| Compound | Symmetry | Case | Method | Remark | Result | experiment |
|---|---|---|---|---|---|---|
| Ag3VSe4 | P-43m | neutral Ag vacancy, Ag-rich | r2SCAN+rVV10 | - | energy of formation 0.4 eV | - |
| aluminum iridium oxide (AlIrO₃) | P6₃/mmc | (0001) surface | r2SCAN | - | γ_surf 2.0 J m-2 | - |
| chalcopyrite zinc silicon phosphide | - | - | HSE06 with spin-orbit coupling | - | computed VBM–CBM gap 2.0 eV | band gap 2.07 eV (chalcopyrite) |
| (110)-oriented Hf₂NbO₂N₃ surface | Cmcm | - | r2SCAN | - | γ_surf 1.1 J m-2 | - |
| lanthanum zinc oxide (La₂ZnO₄) | I4/mmm | - | r2SCAN | - | density 6.60 g cm⁻³; energy relative to the most stable decomposition products 69 meV atom⁻¹; energy of cohesion 5.99 eV/atom | - |
| Y2Ni2In | Cmmm | - | PBEsol | - | shear modulus 40 GPa; modulus of elasticity 104 GPa | - |
| Ca₁₀Ti₉H₄O₂₆ | Pm | - | r2SCAN+U | - | compression modulus 140 GPa | - |
| potassium calcium antimonide (KCaSb) | P4/nmm | - | r2SCAN+rVV10 | - | computed VBM–CBM gap 1.9 eV | - |
| (001)-oriented AlAsS₄ surface | P4̄2c | - | r2SCAN | - | γ_surf 0.1 J m-2 | - |
| Sc5Hf2Ta3Os10 | Immm | - | r2SCAN | - | computed VBM–CBM gap 0.0 eV | - |
| Mg₁₆TcSb₇N₂₄ | Pm | - | r2SCANh | - | computed band gap including spin-orbit coupling 1.10 eV; density 4.35 g cm⁻³; energy relative to the most stable decomposition products 21 meV atom⁻¹ | - |
| PbRh3O6 | Cmcm | - | r2SCAN | - | cell volume per atom 14 Å³ per atom | - |
| intermetallic Mg₄Rh₅Hg₂ | P4/mmm | - | r2SCAN | - | cell volume per atom 16 Å³ per atom | - |
| Ba₂Sc₈Mg₇Zr₁₆C₁₉ | R3̄m | - | r2SCAN | - | cell volume per atom 18 Å³ per atom | - |
| ThScCu4 | F-43m | (311) surface | RPBE | - | E_ads(C) from RPBE 1.47 eV | - |
| RbNdMo2O8 | Pbcn | - | G₀W₀@r2SCAN | 4f levels left out | computed Eg (G0W0) 6.05 eV | - |
| W₄NiSi₈P₁₆ | R3m | - | r2SCAN+rVV10 | - | density 4.81 g cm⁻³; energy relative to the most stable decomposition products 53 meV atom⁻¹; energy of cohesion 4.88 eV/atom | - |
| Ni2SiP3 | P21 | - | r2SCAN | - | net magnetic moment μ 0.0 μB per atom | - |
| Zn2SiO4 | I-42d | (110) surface | r2SCAN | - | γ_surf 1.1 J m-2 | - |
| AlNbF8 | P-1 | - | optB86b-vdW | - | cell volume per atom 13 Å³ per atom | - |
| ε-bismuth oxide | - | - | the study of doping limits (r2SCAN, against HSE06's band edges) | - | p-type Fermi-level pinning energy above the valence-band maximum 1.18 eV | - |
| rubidium gadolinium scandium oxide (Rb₂GdScO₄) | Pbcn | - | HSE06 | - | computed VBM–CBM gap 5.1 eV | - |
| terbium yttrium boride (TbYB₄) | P6/mmm | (101̄2) surface | r2SCAN+rVV10 | - | γ_surf 2.0 J m-2 | - |
| magnesium telluride (MgTe) | P4₂/mnm | - | the study of doping limits (r2SCAN, against HSE06's band edges) | - | p-type Fermi-level pinning energy above the valence-band maximum 0.31 eV; EC − EF at the n-type doping limit 0.00 eV | - |
| MoSiO₅ | P4/n | - | r2SCAN+U+rVV10 | - | cell volume per atom 12 Å³ per atom | - |
| Mo3S3I | R-3 | - | r2SCAN | - | density 5.80 g cm⁻³; energy relative to the most stable decomposition products 14 meV atom⁻¹; energy of cohesion 4.59 eV/atom | - |
| ilmenite CdTiO3 | R-3 | - | r2SCAN | - | cell volume per atom 12 Å³ per atom | volume 11.85 Å³/atom (diffraction) |
| copper metaphosphate (CuP₂O₆) | C2/c | - | r2SCAN+U+rVV10 | - | compression modulus 66 GPa | - |
| thallium tantalum fluoride (TlTaF₆) | Ia3̄ | - | r2SCAN | - | compression modulus 17 GPa | - |
| (310)-oriented Cu₅Ga₅O₁₀N₂ surface | P2/m | - | r2SCAN+U+rVV10 | may be polar | γ_surf 1.4 J m-2 | - |
| PdTi₅Si₁₂O₃₆ | C2 | - | r2SCANh | - | computed VBM–CBM gap 3.2 eV | - |
| calcium rhodium germanide (CaRh₃Ge₂) | Imma | (101) surface | r2SCAN | - | γ_surf 1.5 J m-2 | - |